First-principles data

TiAg$_2$Au (No. 139) by WC -> magnetization M 0.16 μ_B/atom
Co$_4$GaAl$_2$Sn (No. 47) by LDA -> magnetization M 0.20 μ_B/atom
WV$_3$S$_8$ (No. 187), in the WMo$_3$S$_8$ lattice by HISS -> magnetization M 0.25 μ_B/atom
KCoO$_2$ (No. 129), +2% (001) biaxial strain by B3LYP (remark: not the ground state) -> magnetization M 1.00 μ_B/atom
CaOsRuO$_6$ (No. 149) by TASK (remark: doubtful) -> magnetization M 0.00 μ_B/atom
NiPSe3 (C2/m), +1.2% biaxial strain in the (001) plane by optB86b-vdW (remark: not the ground state) -> magnetization M 0.30 μ_B/atom
ZnCrF$_6$ (No. 148) by MVS -> magnetization M 0.25 μ_B/atom
TaNiCo$_4$ (No. 216) by r2SCAN -> magnetization M 1.04 μ_B/atom
ErPtBi (F-43m) by PBEsol -> magnetization M 0.91 μ_B/atom
CrPdNi4 (F-43m) by r2SCAN (remark: not the ground state) -> magnetization M 1.05 μ_B/atom
Mn$_2$RhB$_2$ (No. 65) by optB88-vdW -> magnetization M 1.10 μ_B/atom
Ni$_7$Cu (No. 225), in the Ni$_7$Ag lattice by optB88-vdW -> magnetization M 0.48 μ_B/atom
Co$_2$FeSn (No. 123) by PBEsol -> magnetization M 1.31 μ_B/atom [measured: Co2FeSn (Fm-3m): saturation moment per atom = 1.295 μB (film, 5 K, magnetometry)]
MnPd$_5$ (No. 65) by PBEsol -> magnetization M 0.81 μ_B/atom
MnCu (No. 123) by HSE06 -> magnetization M 0.00 μ_B/atom
L12 TiCo$_3$ (No. 221), +2.4% biaxial (110) strain at constant perpendicular cell length by PBEsol -> magnetization M 0.67 μ_B/atom
Mn$_2$CdZnO$_4$ (No. 121) by TASK (remark: not the ground state) -> magnetization M 1.25 μ_B/atom
L10 FePt (P4/mmm), at 3 GPa by OFR2 -> magnetization M 1.63 μ_B/atom [measured: FePt (P4/mmm) at ambient pressure: net moment = 1.7 μB/atom]
Mn2IrIn (F-43m) by mBEEF (remark: not the ground state) -> magnetization M 2.04 μ_B/atom
PtPO$_2$F$_6$ (No. 65) by HSE06+D3(BJ) -> magnetization M 0.10 μ_B/atom
AlB2-type CrB2 (P6/mmm), +2.25% biaxial strain in the (11-20) plane by r2SCAN+SOC -> magnetization M 0.70 μ_B/atom
CrAu$_4$ (No. 12), +3% (001) biaxial strain by HSE06 -> magnetization M 0.00 μ_B/atom
ScPt$_2$Ni (No. 65) by PBEsol -> magnetization M 0.12 μ_B/atom
ZrAl$_2$Mn$_3$ (No. 123) by rMS-RPBEl -> magnetization M 1.50 μ_B/atom
FeRhCoSi (No. 216), ε_[001] = +2%, uniaxial by PBEsol -> magnetization M 1.16 μ_B/atom
Ta$_4$CoCuAl$_4$ (No. 38) by PBEsol -> magnetization M 0.03 μ_B/atom
Co$_3$MgC (No. 221), in the Co$_3$ZnC lattice by LDA (VWN) -> magnetization M 0.17 μ_B/atom
Hf3FeCo2Pt6 (C2/m) by HSE06 -> magnetization M 0.47 μ_B/atom
Fe5Ge (Cmmm) by TM -> magnetization M 1.98 μ_B/atom
MoNi$_2$ (No. 227), in the NbNi$_2$ lattice by HSE06 -> magnetization M 0.84 μ_B/atom
D03 Mn$_3$Ga (No. 225) by r2SCAN+rVV10 (remark: not the ground state) -> magnetization M 2.49 μ_B/atom [measured: Mn3Ga (cubic D0_3, Fm-3m): saturation moment per atom = 0.133 μB (film, 300 K, on V-buffered MgO, possible atomic disorder)]
NbCoGa2 (P4/mmm), -3% uniaxial strain along [100] by r2SCAN -> magnetization M 0.15 μ_B/atom